First-principles data

Task: estimate the LDA result for FeI$_6$Sr$_2$ (space group #225).
Answer: volume per atom 31.6 A^3/atom

Task: estimate the GFN1-xTB (tight binding) result for GaIn$_3$N$_4$ (space group #156) ((0001)-plane biaxial strain: -1%).
Answer: volume per atom 15.9 A^3/atom

Q: What does PBEsol give for rutile-type O$_2$Zr ((001)-plane biaxial strain: +3.6%)?
A: The volume per atom is 13.4 A^3/atom.
As measured, unstrained O2Zr (P21/c) has a volume of 11.72 Å³/atom (diffraction).

Task: estimate the PBE+D3(BJ) result for In$_2$SSe (space group #164).
Answer: volume per atom 27.9 A^3/atom

Q: What does PBEsol give for hcp Ni (space group P63/mmc) (-0.8% uniaxial strain along [1-100])?
A: The volume per atom is 10.4 A^3/atom.
Experiment gives unstrained Ni (Fm-3m) a volume of 10.94 Å³/atom (293 K, diffraction).

Task: estimate the PBEsol result for BaO$_6$SnZr$_2$ (space group #121).
Answer: volume per atom 14.1 A^3/atom

Task: estimate the r²SCAN result for GeRu$_5$Si$_4$ (space group #166).
Answer: volume per atom 12.7 A^3/atom

Q: What does PBE give for HfN$_3$Zr$_2$ (space group #164) ((0001)-plane biaxial strain: -1%)?
A: The volume per atom is 11.9 A^3/atom.